CuAl [Pnma, no. 62] was studied in DFT (LDA), where its volume equals 13.4 Å³/atom. In the lab, CuAl (C2/m) shows a volume of 14.03 Å³/atom (diffraction). Ag2UO4 [I4/mmm] was studied in HISS+SOC, where its elastic modulus C33 equals 149.9 GPa, its elastic modulus C44 equals 13.91 GPa and its ν_VRH equals 0.374. Within DFT (r2SCAN), TiAuCuZn [F-43m, no. 216] is found to have a volume of 14.7 Å³/atom. TlInS [Cmcm, no. 63] ((001) plane strained biaxially by -0.8%) was studied in r2SCAN+SOC, where its DOS near E_F (about ±0.2 eV) equals 0.166 states/eV per atom.